Simulation summary

Experimentally, MgO (Fm-3m) has a static permittivity of 9.8 (bulk). With r²SCAN, we obtain for rock-salt MgO a low-frequency dielectric constant of 9.7.
Calculations on Hg<sub>2</sub>Cd<sub>2</sub>MgSe<sub>5</sub> (Imm2) with GGA-PBEsol yield a polycrystalline shear modulus in the Voigt-Reuss-Hill approximation of 14.80 GPa, an aggregate Young's modulus Y (VRH) of 40.45 GPa, a Poisson's ratio (Hill) of 0.367, an aggregate compressional wave velocity V<sub>P</sub> of 3.369 km s⁻¹, a transverse sound velocity v<sub>t</sub> of the polycrystalline aggregate of 1.545 km s⁻¹ and a Θ<sub>D</sub> (elastic) of 170.7 K.
With PET-OMat-S (machine-learned potential), we obtain for WTi<sub>2</sub>C<sub>2</sub> (R3m) a single-crystal elastic constant C44 of 114.3 GPa, a Poisson's ratio (Hill) of 0.261, an aggregate compressional wave velocity V<sub>P</sub> of 6.815 km s⁻¹, a transverse sound velocity v<sub>t</sub> of the polycrystalline aggregate of 3.877 km s⁻¹ and a Θ<sub>D</sub> (elastic) of 565.1 K.
With r²SCAN, we obtain for PtCoBaP<sub>2</sub> (I-4m2) (in the unit cell of BaCoNiP<sub>2</sub>) a net magnetic moment μ of 0.22 μB per atom.
When FeNi3 (Pm-3m) is measured, the saturation moment per atom is 1.183 μB (magnetic induction). Calculations on awaruite (FeNi<sub>3</sub>) with mBEEF yield a net magnetic moment μ of 1.33 μB per atom.
As measured, WP (Pnma) has a volume of 14.39 Å³/atom (diffraction). With r²SCAN-L, we obtain for WP (I4<sub>1</sub>md) a V/N of 14.7 A^3/atom.
With GGA-PBEsol, we obtain for Ca2AsP3N8 (P1) a low-frequency dielectric constant of 11.7.
Calculations on CaN2 (I4/mmm) with r²SCAN+D3(BJ) yield an average DOS within approximately ±0.2 eV of the Fermi level of 0.422 states/eV per atom, a ⟨v<sub>F</sub>⟩ of 5.712 10⁵ m/s, a free-carrier plasma energy averaged over all directions of 5.621 eV, an ω<sub>p</sub> (basal plane) of 4.662 eV, a c-axis Drude plasma frequency of 7.165 eV and a (ρλ)_avg over directions of 9.876 10⁻¹⁶ Ω m².
With TM, we obtain for hexagonal BaBr<sub>2</sub> a calculated minimum direct band gap of 3.821 eV.
Calculations on GaIn<sub>3</sub>P<sub>3</sub>As (Cm) ((001) plane strained biaxially by -1.2%) with GGA-PBEsol yield an elastic strain energy of 2.527 meV per atom and a mean in-plane stress σ<sub>∥</sub> (positive = tensile) of -1.384 GPa.
Calculations on LaSc2In3 (P4/mmm) with vdW-DF3-opt1 (remark: without LO-TO splitting) yield a highest optical phonon frequency at Γ of 192 cm⁻¹.
With PET-OMat-S (machine-learned potential), we obtain for SrIrGe3 (I4mm) (remark: without LO-TO splitting) a highest optical phonon frequency at Γ of 227 cm⁻¹.
Calculations on Zn<sub>3</sub>HgS<sub>3</sub>Te (R3m) (uniaxially strained by -1.6% along [1-100]) with r²SCANh+SOC yield an elastic strain energy of 1.617 meV per atom and a uniaxial tensile stress (negative in compression) of -1.134 GPa.
With WC, we obtain for RhRu (I4<sub>1</sub>/amd) a calculated bandgap energy of 0.00 eV.
With N12, we obtain for Cs3BrI2 (P-3m1) a V/N of 55.9 A^3/atom.
With HSE, we obtain for Mg<sub>4</sub>O<sub>3</sub>F<sub>2</sub> (C2/m) a calculated bandgap energy of 6.25 eV.
Calculations on Pd<sub>2</sub>V<sub>3</sub> (I4/mmm) with r²SCAN yield a lowest optical phonon frequency at Γ (imaginary shown as negative) of 97.54 cm⁻¹.
Calculations on SnAu<sub>4</sub>Ge<sub>3</sub>As<sub>4</sub> (P1) with HSE yield a V/N of 22.7 A^3/atom.
Calculations on Al<sub>3</sub>InSb<sub>4</sub> (I-42m) ((100) plane strained biaxially by -2%) with r²SCAN yield a c-axis length of 12.27 Å, a ρ of 4.709 g/cc, a mean NN distance of 2.673 Å, a distance from indium to the closest atom in its first coordination shell of 2.803 Å, a longest center-to-vertex distance in the In coordination polyhedron of 2.803 Å and an out-of-plane strain normal to (100) of 1.909 %.
Calculations on Ga<sub>4</sub>InP<sub>5</sub> (R3m) (uniaxially strained by +1% along [0001]) with GGA-PBEsol (remark: doubtful) yield a low-frequency dielectric constant of 13.2.
Calculations on SnTi<sub>2</sub> (I4/mmm) (under +1.2% shear between [001] and [100]) with PET-OMAD-S (machine-learned potential) yield an elastic strain energy of 0.736 meV per atom and a shear stress τ of 1.086 GPa.
With r²SCAN+D3(BJ), we obtain for GaMg<sub>2</sub>PN<sub>4</sub> (Pmn2<sub>1</sub>) ((001) plane strained biaxially by +1.6%) an elastic strain energy of 6.227 meV per atom and a mean in-plane stress σ<sub>∥</sub> (positive = tensile) of 5.583 GPa.
Calculations on Ru<sub>6</sub>TiTa (P4/mmm) with GGA-PBEsol yield a K<sub>0</sub> of 289 GPa.
With MACE-MPA-0 (machine-learned potential), we obtain for Sc2In2AlN5 (R3m) a formation energy per atom of -0.86 eV per atom.
Calculations on Al<sub>2</sub>InN<sub>3</sub> (Imm2) ((010) plane strained biaxially by +0.5%) with r²SCAN yield a V/N of 12.0 A^3/atom.
Experimentally, CsAlF4 (P-62m) has a volume of 16.12 Å³/atom (diffraction). With optB88-vdW, we obtain for CsAlF4 (P4/mmm) a V/N of 15.3 A^3/atom.
Calculations on Mg<sub>5</sub>CdS<sub>4</sub>Te<sub>2</sub> (P3m1) with SevenNet-0 (machine-learned potential) yield a polycrystalline shear modulus in the Voigt-Reuss-Hill approximation of 15.69 GPa, an aggregate Young's modulus Y (VRH) of 42.08 GPa, a single-crystal elastic constant C11 of 69.00 GPa, a single-crystal elastic constant C12 of 35.92 GPa, a single-crystal elastic constant C13 of 30.50 GPa and a single-crystal elastic constant C33 of 64.93 GPa.
Calculations on GaIrLa<sub>2</sub>Sb (P4/mmm) with MACE-MPA-0 (machine-learned potential) (remark: without LO-TO splitting) yield a highest optical phonon frequency at Γ of 303 cm⁻¹.
With HSE, we obtain for Rh3Cd (P63/mmc) a V/N of 14.9 A^3/atom.
Calculations on Ga<sub>5</sub>P<sub>3</sub>Sb<sub>2</sub> (R3m) with HSE yield a V/N of 23.6 A^3/atom.
With r²SCAN+D3(BJ), we obtain for Nb2TiSnS8 (P-1) (-1.5% uniaxial strain along [001]) an average DOS within approximately ±0.4 eV of the Fermi level of 0.425 states/eV per atom, an elastic strain energy of 1.869 meV per atom and a uniaxial tensile stress (negative in compression) of -1.905 GPa.
With r²SCAN, we obtain for TiHf<sub>4</sub>Sc (Amm2) an average DOS within approximately ±0.2 eV of the Fermi level of 0.691 states/eV per atom.